crystal	symmetry	case	experimental value	theory	remark	result
ordered Na$_{0.75}$Rb$_{0.25}$F	Imma	Imma atomic arrangement with 50% mixed pairs	-	PBE	-	max. Γ phonon freq. (computed cell) 366.5 cm^-1; energy relative to the Cmmm ordering 57.20 meV per atom
Co1 Fe1 Pd1	P3m1	-1% uniaxial deformation along [0001]	-	EAM (force field)	-	mean atomic volume 12.6 Å³ per atom
ordered SnS$_{0.25}$Se$_{0.25}$Te$_{0.5}$	Pmm2	-	-	PBE	-	crystal density 5.843 g cm⁻³; avg. NN distance r$_{NN}$ 2.990 angstrom; lattice parameter a 4.353 angstrom; lattice parameter b 6.232 angstrom; unit cell dimension c 8.812 angstrom; mean bond length between the Sn site and its 6 nearest neighbours 3.109 angstrom
Hg3B2Ge3C2	P-6m2	on the lattice of Zn3B2Ge3C2	-	PBEsol	-	avg. NN distance r$_{NN}$ 2.057 angstrom; Hg-site bond distance averaged over the first neighbor shell 2.252 angstrom
SrTiGeO5	P21/c	+1.2% biaxial strain in the (001) plane	-	PBEsol	-	electron band mass 1.05 m_e
Co3 Cu2 Fe2 Pt7	P4mm	-	-	EAM (force field)	-	min. optical phonon freq. at Γ (imag. as negative) 29.84 cm^-1
α-manganese(II) sulfate	-	-	ordered moment = 4.8 μB (orthorhombic, for Mn, 4.2 K)	PBE+U	-	maximum local spin moment 4.563 Bohr magnetons
YScIn2N4	Pmm2	+1.6% uniaxial strain along [100]	-	PBE	-	electron band mass 0.19 m_e
Al1 O6 Sc3	Cm	+1.6% uniaxial deformation along [010]	-	PBE	-	lattice parameter a 11.38 angstrom; lattice parameter b 3.158 angstrom; unit cell dimension c 6.755 angstrom; crystal density 3.668 g cm⁻³; avg. NN distance r$_{NN}$ 1.975 angstrom; minimum first-shell distance around O 1.841 angstrom
Ge1 Pb5 Sn2	P3m1	-	-	SevenNet-l3i5 (machine-learned potential)	doubtful: it relaxed to a cell whose proportions differ from the given one's by over 8%; without LO-TO splitting	highest Γ-point phonon frequency 162 cm^-1
Cs1 H4 Li1 O5 S1	Cm	-	-	PBE	-	formation energy per atom -1.42 eV per atom
Li2 Mg1 Sn1	P4/mmm	-	-	PBE	-	elastic modulus C$_{33}$ 36.92 GPa; elastic modulus C$_{44}$ 35.95 GPa; VRH Poisson's ratio 0.241; v$_{L}$ (polycrystal) 4.208 km s⁻¹; S-wave velocity of the polycrystalline material 2.457 km s⁻¹; Debye temperature from elastic constants 301.9 K
ordered Hf$_{0.5}$Ti$_{0.5}$O$_{2}$	Pc	-	HfTiO4 (orthorhombic alpha-PbO2 type, disordered, Pbcn): formation enthalpy = -2034 kJ/mol (powder, 298 K, oxide-melt solution calorimetry with tabulated oxide enthalpies)	LDA	-	formation energy per atom -3.73 eV per atom
Bi1 Cd2 Cl1	R3m	-	-	PET-OMat-S (machine-learned potential)	-	min. optical phonon freq. at Γ (imag. as negative) -35.80 cm^-1
Sr3Ca3Au2ZnHg	Amm2	+1.2% biaxial strain in the (001) plane	-	PBEsol	-	strain-induced change in total energy 1.544 meV per atom; average in-plane normal stress (+ tensile, − compressive) 0.669 GPa
Hf1 Mo1 Se10	-	two-dimensional structure	-	PBE	-	electronic DOS in a window of about ±0.2 eV centered on the Fermi energy 0.394 states/eV per atom
HgMnTe2	P-4m2	+0.75% biaxial strain in the (001) plane	-	PBE	-	mean atomic volume 33.6 Å³ per atom
ordered PbHf$_{0.5}$Ti$_{0.5}$O$_{3}$	I4mm	-	-	r2SCAN	-	formation energy per atom -2.71 eV per atom
LiMg14SbO16	P4/mmm	+0.75% biaxial strain in the (110) plane	-	PBEsol	-	mean atomic volume 9.9 Å³ per atom
Se4 Ta1 Zr1	P-3m1	-	-	LDA	-	electronic DOS in a window of about ±0.4 eV centered on the Fermi energy 0.539 states/eV per atom
Hf3 Sn1	Fm-3m	-	-	PBEsol	-	formation energy per atom -0.08 eV per atom
Hf1 Pt1 Si2	Pmc2$_{1}$	-2.4% (010) biaxial strain	-	r2SCAN	-	mean atomic volume 16.1 Å³ per atom
CdV2GeO6	R3	-	-	PBE	-	net magnetization 0.20 Bohr magnetons per atom
Sn2GeSi	C2/m	+3% biaxial strain in the (100) plane	-	LDA	-	strain-induced change in total energy 18.94 meV per atom; average in-plane normal stress (+ tensile, − compressive) 3.649 GPa
W3MoSe7Te	P3m1	-	-	rev-vdW-DF2	-	lattice parameter a 3.332 angstrom; unit cell dimension c 26.47 angstrom; crystal density 8.666 g cm⁻³; avg. NN distance r$_{NN}$ 2.561 angstrom; minimum first-shell distance around Se 2.541 angstrom; maximum distance from Se to its first-shell neighbors 2.550 angstrom
trirutile MgBi$_{2}$O$_{6}$	-	-	-	PBEsol	-	mean atomic volume 12.8 Å³ per atom
Co1 Cu1 Fe3 Pd1	Amm2	-	-	PET-OMat-S (machine-learned potential)	-	formation energy per atom 0.04 eV per atom
HfZr2NbO8	Pmm2	-	-	PET-OMat-S (machine-learned potential)	without LO-TO splitting	highest Γ-point phonon frequency 656 cm^-1
Co4 Fe3 Ni5	Pmm2	[001]–[010] shear strain: +1.8%	-	PBEsol	-	avg. NN distance r$_{NN}$ 2.435 angstrom; minimum first-shell distance around Fe 2.423 angstrom; maximum distance from Fe to its first-shell neighbors 2.500 angstrom
Ba2 O9 Sn3 Sr1	Cmmm	-	-	MACE-MPA-0+D3(BJ) (machine-learned potential)	-	bulk modulus K 142 GPa
Al2 Ga1 N3	Cm	-	-	PBEsol	-	crystal density 4.261 g cm⁻³; avg. NN distance r$_{NN}$ 1.899 angstrom; lattice parameter a 11.48 angstrom; lattice parameter b 3.136 angstrom; unit cell dimension c 7.419 angstrom; β (conventional cell) 104.8 degrees
CuSbSe$_{2}$ (copper antimony diselenide)	R3m	2 GPa	-	PBE	-	electronic DOS in a window of about ±0.2 eV centered on the Fermi energy 0.460 states/eV per atom; average v$_{F}$ 4.009 10⁵ m/s